Ge₂Sc₂Te₅ (P3̄m1, No. 164), biaxial ε∥ = +2.4%, (0001) plane by rVV10 -> calculated lowest direct bandgap 0.759 eV
La2CaSnO6 (R-3) by GGA-PBE -> formation energy per atom -2.84 eV atom⁻¹
Pb2SnHfO6 (R3m), -3% uniaxial strain along [11-20] by HSE06@PBE (remark: doubtful: the step to a band edge, which was taken from another method's bands, may not hold here) -> calculated band-gap energy 4.40 eV
ZrOS (P2₁3, No. 198), ε_[111] = +0.75%, uniaxial by PET-MAD-S 1.6 (machine-learned potential) -> cell volume per atom 15.7 Å^3/atom [measured: unstrained ZrOS (P213): volume = 15.40 Å³/atom (diffraction)]